## ScNb [No. 187], 3/3 SL
GGA-PBE results
volumetric mass density: 5.369 g/cm³
⟨dNN⟩: 2.940 Å
lattice parameter along the a axis: 3.212 Å
c lattice constant: 14.32 Å
average distance d_avg from Sc to the 12 nearest atoms: 3.197 Å
average distance d_avg from Nb to the 12 nearest atoms: 3.041 Å

## RbCaYTe3 [Cmcm]
GGA-PBEsol results
remark: doubtful: it includes the strain energy of another functional's geometry
heat of formation: -1.27 eV per atom

## SrPdPt [Imma], 1 + 1 superlattice
r²SCAN results
V/N: 20.1 A^3/atom

## Mn2Fe2Pt2CoNi [No. 7], 2/2 SL
DFT-LDA results
remark: doubtful: the average over energy may be far from the value at the Fermi level itself, and can even change the other way
DOS near EF (about ±0.4 eV): 1.291 states/eV per atom

## TaNbC [No. 156]
SevenNet-0 (machine-learned potential) results
heat of formation: -0.59 eV per atom

## GaS (gallium(II) sulfide), two-dimensional crystal, bilayer, parallel stacking, S over S
HSE06@PBE results
electron affinity: 3.57 eV

## Co2PdPtNi2 [No. 156], 1/1 SL
WC results
DOS near EF (about ±0.4 eV): 1.181 states/eV per atom
spin polarization near EF: -63.43 %
largest local magnetic moment (spin contribution): 1.845 Bohr magnetons

## Al3PAs2 [No. 119]
HSE06@PBE results
calculated VBM–CBM gap: 2.15 eV

## Pb2MnSe2Te [No. 156]
GGA-PBE results
magnetic moment per atom: 0.83 μB per atom

## BiSbTe3, two-dimensional crystal, parallel bilayer, Te-on-Sb stacking
PBE+D3(BJ) results
binding energy per unit area between the two layers: 0.392 J/m^2

## Ga2AlInSb4 [No. 25], 1/1 SL
SevenNet-0 (machine-learned potential) results
incompressibility: 41 GPa

## Ga2NP [No. 156]
PET-MAD-S 1.6 (machine-learned potential) results
heat of formation: -0.31 eV per atom

## PtO2 (platinum dioxide), two-dimensional crystal, bilayer, one layer rotated by 180°, O directly above O
vdW-DF-C09 results
VBM depth below vacuum: 7.02 eV

## InS (indium monosulfide), two-dimensional crystal, bilayer, one layer rotated by 180°, S at the hollow site
PW91 results
calculated minimum direct energy gap: 1.352 eV

## ZrAsBr, sheet, two layers, turned 180°, As over Br
PBE+D3(BJ) results
calculated minimum direct energy gap: 1.323 eV

## AlZnFe2Co4 [No. 123], 1/1 SL
GGA-PBEsol results
DOS near EF (about ±0.4 eV): 0.664 states/eV per atom
spin polarization near EF: -20.72 %
largest local magnetic moment (spin contribution): 2.695 Bohr magnetons

## hcp cobalt [No. 194]
MEAM (force field) results
V/N: 11.1 A^3/atom
measured: volume = 11.08 Å³/atom (diffraction)

## Cs2SnPbCl6 [No. 123], 2/2 SL
GGA-PBEsol results
volumetric mass density: 3.854 g/cm³
⟨dNN⟩: 3.005 Å
lattice parameter along the a axis: 5.577 Å
c lattice constant: 22.29 Å
average distance d_avg from Sn to the 6 nearest atoms: 2.776 Å
average distance d_avg from Pb to the 6 nearest atoms: 2.800 Å

## PdPtAu2 [No. 187], 1/1 SL
GGA-PBEsol results
elastic stiffness coefficient c33: 297.4 GPa
elastic stiffness coefficient c44: 30.09 GPa

## Cs2SnGeBr6 [P4/mmm], 1 + 1 superlattice
PET-MAD-S 1.6 (machine-learned potential) results
Hill-averaged shear modulus GH: 11.48 GPa
E_VRH: 29.37 GPa
Poisson's ratio (Hill): 0.280
longitudinal wave speed cL in a polycrystal: 2.982 km s⁻¹
shear sound speed (polycrystalline): 1.649 km s⁻¹
ΘD (elastic): 164.4 K

## CdHg2Zn3S6 [Cm]
PBE0@PBE results
calculated VBM–CBM gap: 2.36 eV

## Ni2SSe [No. 187]
GGA-PBEsol results
heat of formation: -0.32 eV per atom

## Ru2IrCo [No. 139]
GGA-PBE results
V/N: 13.2 A^3/atom

## TaTiCo4Al2 [P4/mmm], 1 + 1 superlattice
DFT-LDA results
DOS near EF (about ±0.4 eV): 0.757 states/eV per atom